DFT results

Crystal; Space group; System; Theory; Remark; Result; measured
stannite Cu2MnSnS4; I-42m; -; DFT (PBEsol); -; volume per atom 19.7 A^3/atom; -
hexagonal LiIO3; -; -; PW91; -; calculated minimum direct energy gap 2.740 eV; -
Al2CO; P-6m2; -; DFT (LDA); -; volume per atom 10.1 A^3/atom; -
AlNa3CSe; Ima2; -1% equibiaxial strain in (001); WC; -; calculated minimum direct energy gap 0.967 eV; -
CaF2-type NiSi2; -; +2% equibiaxial strain in (110); GFN1-xTB (tight binding); -; volume per atom 15.2 A^3/atom; unstrained NiSi2 (Fm-3m): volume = 13.17 Å³/atom (diffraction)
PtZrGe; F-43m; -; DFT (r2SCAN); -; formation energy from the elements -1.13 eV per atom; -
ordered Sn0.25Si0.25Ge0.5; R3m; uniaxial strain ∥ [0001]: +0.8%; GFN1-xTB (tight binding); -; volume per atom 25.4 A^3/atom; -
wurtzite ZnO; P63mc; at 5 GPa; DFT (PBE); -; lowest Γ-point phonon frequency excluding acoustic modes (imaginary reported as negative) 91.24 cm-1; -
NbBiC2; P63mc; -; DFT (PBE); -; calculated minimum direct energy gap 1.197 eV; -
Cd6SSe5; P3m1; -; HSEsol; -; calculated energy band gap 1.52 eV; -
ordered Na0.5Li0.5TaS3; R32; pressure: 5 GPa; DFT (PBEsol); -; "lattice constant a 6.417 Å; lattice constant c 15.74 Å; crystal density 5.183 g/cm3; average nearest-neighbor distance 2.387 Å; smallest first-neighbour distance of tantalum 2.364 Å; longest Ta–X distance (X = first-shell neighbor) 2.410 Å"; -
HfCrC2; R-3m; lattice parameters set to CrNbC2 values; DFT (LDA); -; total magnetic moment per atom 0.11 μB/atom; -
PbSnBa2O6; P4/mmm; -; DFT (PBE); doubtful: it includes the strain energy of another functional's geometry; formation energy from the elements -1.92 eV per atom; -
tetragonal TiPbO3; -; -; PBE0; -; calculated minimum direct energy gap 4.611 eV; -
TaSbO5; I4mm; pressure: 6 GPa; PBE0@PBE; -; calculated energy band gap 4.68 eV; -
CuNa3O2; Ibam; -1.6% equibiaxial strain in (001); PET-OMat-S (machine-learned potential); -; "strain energy per atom 2.664 meV per atom; half-trace of the in-plane stress tensor (compression negative) -1.966 GPa"; -
defect chalcopyrite In2ZnTe4; -; +1% (001) biaxial strain, out-of-plane dimension fixed; DFT (LDA); -; "strain energy per atom 1.389 meV per atom; half-trace of the in-plane stress tensor (compression negative) 0.718 GPa"; -
ZrLaNO2; Pmma; -; DFT (PBEsol); doubtful: it includes the strain energy of another functional's geometry; formation energy from the elements -2.74 eV per atom; -
BiSb3S3Te3; -; freestanding sheet, both in-plane lattice constants changed by +6%; DFT (PBE); doubtful; electron affinity 4.78 eV; -
InLiPCl; P-6m2; -; SCAN; -; "density of states within about 0.2 eV of the Fermi energy 0.751 states/eV per atom; mean Fermi velocity ⟨v_F⟩ 2.293 10⁵ m/s"; -
ordered Cd0.5Zn0.5Se; P-4m2; -; DFT (PBE); -; volume per atom 26.4 A^3/atom; -
NiMn2Nb; R-3m; -; DFT (PBE); -; "lattice constant a 5.287 Å; lattice constant c 19.50 Å"; -
CuInI4; P2/m; -; PET-OMAD-S+D3(BJ) (machine-learned potential); -; volume per atom 29.4 A^3/atom; -
ordered Ta0.5Nb0.5N; Imm2; -; DFT (PBE); -; calculated energy band gap 0.42 eV; -